Computed values

| crystal | symmetry | theory | remark | result | experiment |
|---|---|---|---|---|---|
| Gd2Zr2O7 | Fd-3m | HSE06 hybrid DFT | - | highest magnetic moment on any atom 6.87 μ_B; spontaneous magnetization 0.00 T; energy advantage of parallel spin alignment over the best alternative arrangement -1 meV per magnetic atom | - |
| α-Sr2CrO4 | - | r2SCAN meta-GGA | - | highest magnetic moment on any atom 1.58 μ_B; spontaneous magnetization 0.00 T; magnitude of the spin polarisation P at the Fermi energy 0.00 %; energy advantage of parallel spin alignment over the best alternative arrangement -13 meV per magnetic atom | - |
| Lu3Sc | P63/mmc | r2SCAN meta-GGA | - | highest magnetic moment on any atom 0.52 μ_B; spontaneous magnetization 0.25 T; magnitude of the spin polarisation P at the Fermi energy 12 %; energy advantage of parallel spin alignment over the best alternative arrangement 12 meV per magnetic atom | - |
| PaCF | C2/m | r2SCAN meta-GGA | - | highest magnetic moment on any atom 0.43 μ_B; spontaneous magnetization 0.00 T; energy advantage of parallel spin alignment over the best alternative arrangement -31 meV per magnetic atom | - |
| Y3CoO6 | Cmc21 | r2SCAN meta-GGA | the magnetic order is undecided | highest magnetic moment on any atom 2.72 μ_B; spontaneous magnetization 0.35 T; energy advantage of parallel spin alignment over the best alternative arrangement 1 meV per magnetic atom | - |
| KTa3S6 | P-62m | r2SCAN meta-GGA | - | highest magnetic moment on any atom 0.05 μ_B; spontaneous magnetization 0.02 T; magnitude of the spin polarisation P at the Fermi energy 11 % | - |
| Cu3Au-type MnPd3 | - | r2SCAN meta-GGA | the magnetic order is undecided | highest magnetic moment on any atom 4.18 μ_B; spontaneous magnetization 0.00 T; magnitude of the spin polarisation P at the Fermi energy 0.00 %; energy advantage of parallel spin alignment over the best alternative arrangement -4 meV per magnetic atom | MnPd3 (I4/mmm): ordered moment = 4 μB (for Mn, give or take 0.2, by neutron diffraction, on a polycrystal) |
| SmFe4Al8 | I4/mmm | r2SCAN meta-GGA | 4f moments left out; the magnetic order is undecided | highest magnetic moment on any atom 2.05 μ_B; spontaneous magnetization 0.44 T; magnitude of the spin polarisation P at the Fermi energy 43 %; energy advantage of parallel spin alignment over the best alternative arrangement 4 meV per magnetic atom | - |
| Pd7Au | Fm-3m | r2SCAN meta-GGA | - | highest magnetic moment on any atom 0.37 μ_B; spontaneous magnetization 0.21 T; magnitude of the spin polarisation P at the Fermi energy 49 %; energy advantage of parallel spin alignment over the best alternative arrangement 6 meV per magnetic atom | - |
| MgCoNi | Amm2 | r2SCAN meta-GGA | - | highest magnetic moment on any atom 1.86 μ_B; spontaneous magnetization 0.59 T; magnitude of the spin polarisation P at the Fermi energy 42 %; energy advantage of parallel spin alignment over the best alternative arrangement 20 meV per magnetic atom | - |
| Li7W5O16 | Cm | r²SCAN+U+rVV10 | the magnetic order is undecided | highest magnetic moment on any atom 0.17 μ_B; spontaneous magnetization 0.04 T; energy advantage of parallel spin alignment over the best alternative arrangement 0.0 meV per magnetic atom | - |
| Ho4C2As | Cmcm | r2SCAN meta-GGA | 4f moments left out; the magnetic order is undecided | highest magnetic moment on any atom 0.10 μ_B; spontaneous magnetization 0.08 T; magnitude of the spin polarisation P at the Fermi energy 67 % | - |
| CoRuF6 | R-3 | r2SCAN meta-GGA | - | highest magnetic moment on any atom 2.64 μ_B; spontaneous magnetization 0.00 T | - |
| Fe3Co7 | P4/mmm | r²SCAN+rVV10 | - | highest magnetic moment on any atom 3.05 μ_B; spontaneous magnetization 2.28 T; magnitude of the spin polarisation P at the Fermi energy 51 %; energy advantage of parallel spin alignment over the best alternative arrangement 124 meV per magnetic atom | Fe3Co7 (Im-3m): saturation magnetisation = 1.933 T (298 K) |
| RbMoO(PO4)Cl | P4/nmm | r²SCAN+U | - | highest magnetic moment on any atom 0.42 μ_B; spontaneous magnetization 0.00 T; energy advantage of parallel spin alignment over the best alternative arrangement -2 meV per magnetic atom | ordered moment = 0.53 μB (for Mo, at 1.5 K, by neutron diffraction, on a powder) |
| Fe4AlGe | P3m1 | r2SCAN meta-GGA | - | highest magnetic moment on any atom 2.81 μ_B; spontaneous magnetization 1.50 T; magnitude of the spin polarisation P at the Fermi energy 57 %; energy advantage of parallel spin alignment over the best alternative arrangement 29 meV per magnetic atom | - |